First-principles data

Formula, Space group, Case, measured, Method, Result
kotoite (Mg3(BO3)2), -, -, "a = 4.497, b = 5.398, c = 8.416 Å (diffraction, on the paper's own axes)", PBE0, lattice parameter a 4.496 Å; b-axis lattice constant 5.394 Å; unit cell dimension c 8.416 Å
V6O13, "C2/m, #12", -, "a = 11.922, b = 3.68, c = 10.138 Å (on the paper's own axes)", r²SCAN0, lattice parameter a 11.858 Å; b-axis lattice constant 3.630 Å; unit cell dimension c 10.112 Å; unit-cell angle β 100.92 °
tetragonal TlSe, I4/mcm, -, "a = 8.04, c = 7.01 Å (TlSe type)", HSE06+D3, lattice parameter a 7.887 Å; unit cell dimension c 6.928 Å
B2 NiAl, -, -, "a = 2.88 Å (B2, kappa-iii precipitate in cast nickel-aluminium bronze)", r2SCAN meta-GGA, lattice parameter a 2.868 Å
dhcp La, -, -, "a = 3.774, c = 12.17 Å (four-layer hexagonal close-packed cell)", r2SCAN meta-GGA, lattice parameter a 3.787 Å
Gd5Si3, "P6_3/mcm, #193", -, a = 8.507 Å (Mn5Si3 type), BLYP, lattice parameter a 8.641 Å; unit cell dimension c 6.635 Å
CsCl-type ScCu, -, -, a = 3.257 Å (experimental lattice constant quoted from earlier work), SCAN, lattice parameter a 3.225 Å
rock-salt TmTe, Fm-3m, 4f electrons in the valence, a = 6.34 Å (NaCl type), r²SCAN+rVV10, lattice parameter a 6.207 Å